Computed values

MACE-MPA-0 (machine-learned potential) predicts that α-Ga2O3 (R-3c) (-1.2% uniaxial strain along [0001]) has a volume of 9.9 Å³/atom. When unstrained Ga2O3 (C2/m) is measured, the volume is 10.44 Å³/atom (273 K, diffraction).